formula	symmetry	case	experiment	functional	theoretical E$_{gap}$ [eV]
TiTaSi$_{2}$P$_{2}$	P4mm	-	-	BEEF-vdW	0.0
Ga$_{2}$Ca$_{2}$Se$_{5}$	P$\bar{3}$m1	using the Ca$_{2}$Al$_{2}$Se$_{5}$ cell parameters	-	HSE06+D3	0.9
Zn$_{6}$SeS$_{5}$	P31m	-	-	PBEsol	2.0
Ga$_{4}$N$_{3}$P	Pm	using the Al$_{4}$N$_{3}$P cell parameters	-	LAK	0.5
CoAl2	Fm-3m	-	-	HSE06	0.0
ZnPtSr$_{2}$N	P4/mmm	using the Sr$_{2}$NiZnN cell parameters	-	HSE06	0.0
scheelite-type YVO4	I41/a	-3% biaxial strain in the (100) plane	unstrained YVO4 (I41/amd): optical gap = 3.7 eV (powder, 295 K, inflection point of the photoluminescence excitation edge)	DD-RSH-CAM	5.6
Mg2TeS	Pm	-	-	HSE06	2.9
Si3C	P-4m2	-	-	HSE06	0.0
HfSTe	R-3m	-	-	rVV10	0.0
In3Ga5P2As6	R3m	+1.2% shear strain between [1-100] and [0001]	-	GW (G₀W₀@r2SCAN)	0.8
Ag$_{2}$Pd$_{6}$ZrHf$_{3}$	I4mm	-	-	r2SCAN	0.0
In$_{5}$As$_{4}$Sb	R3m	at a pressure of 1.5 GPa	-	r2SCAN0	0.8
V$_{3}$Ti$_{2}$C$_{4}$	C2/m	at a pressure of 12 GPa	-	SOGGA	0.0
AuSr$_{2}$O$_{2}$I	R$\bar{3}$m	-	-	HSEsol	3.5
Ba$_{4}$SiGeS$_{4}$Se$_{4}$	Pm	-1.5% [010] uniaxial strain	-	DD-RSH-CAM	3.9
Ga$_{3}$InPSbAs$_{2}$	Pmm2	-	-	HSE06	0.9
calcium chloride iodide	C2/m	-	-	HSE06+D3(BJ)	5.1
AlKCs$_{2}$Cl$_{6}$	Fm$\bar{3}$m	using the Cs$_{2}$KScCl$_{6}$ cell parameters	-	WC	4.4
Ag$_{2}$PbS$_{2}$	P$\bar{3}$m1	using the BaAg$_{2}$S$_{2}$ cell parameters	-	r2SCAN	0.7
AgHfSc$_{2}$	P4/mmm	-	-	vdW-DF3-opt2	0.0
Au2Al2S3Se	C2	on the lattice of Ag2Al2S3Se	-	HSE06	2.7
RhVNb$_{2}$	P4/mmm	+4.5% biaxial (001) strain at constant perpendicular cell length	-	HSE06	0.0
CaO	P63mc	-	CaO (Fm-3m): band gap = 7.0 eV	HSE06	4.6